At the r2SCAN level, As (Pm-3m) shows a volume of 19.9 Å³/atom. Experimentally, As (R-3m) has a volume of 21.53 Å³/atom (diffraction). According to r2SCAN+rVV10, Ta6W5Al (Immm) has a volume of 16.7 Å³/atom. According to PBEsol, MgCd3Se4 (C2/m) (+1% uniaxial strain along [100]) has a volume of 22.0 Å³/atom. At the SevenNet-l3i5 (machine-learned potential) level, hexagonal CuPt5 (P-62m) shows a volume of 15.2 Å³/atom. According to PET-OMAD-S (machine-learned potential), trigonal Zn5Cd3S4Se4 (P3m1) has a volume of 22.8 Å³/atom. According to SG4, tetragonal AlCu4Sc5 (P4/mmm) has a volume of 17.2 Å³/atom. At the LDA level, α-krypton difluoride (I4/mmm) (external pressure of 1 GPa) shows a volume of 15.3 Å³/atom. According to PBEsol, rhombohedral Ir3Sc4 (R-3m) (+1% strain applied along the [11-20] axis) has a volume of 18.2 Å³/atom. At the SevenNet-l3i5 (machine-learned potential) level, cubic Hf2SrBaO6 (Fm-3m) shows a volume of 14.5 Å³/atom. According to PBEsol, rhombohedral AlMo4W2Ti (R-3m) (R-3m ordering, 100% unlike pairs) has a volume of 15.2 Å³/atom. At the optPBE-vdW level, tetragonal Fe3MnHf4 (P4/mmm) (external pressure of 2 GPa) shows a volume of 15.4 Å³/atom. At the MACE-MPA-0 (machine-learned potential) level, Mn2Al (I4/mmm) (+0.5% biaxial strain in the (110) plane) shows a volume of 11.8 Å³/atom. According to LDA, hexagonal manganese selenide (P63/mmc) (remark: not the ground state) has a volume of 15.4 Å³/atom. In the lab, MnSe (P63mc) shows a volume of 24.70 Å³/atom (diffraction). At the PBEsol level, cubic tungsten carbide shows a volume of 10.3 Å³/atom. In the lab, WC (P-6m2) shows a volume of 10.38 Å³/atom (300 K, diffraction). At the MACE-MPA-0 (machine-learned potential) level, orthorhombic PtCoRh6 (Cmmm) shows a volume of 14.1 Å³/atom. At the MACE-MPA-0+D3(BJ) (machine-learned potential) level, C4H6O2 (Fdd2) (at 8 GPa) (remark: doubtful: it relaxed to a cell whose proportions differ from the given one's by over 8%) shows a volume of 7.3 Å³/atom.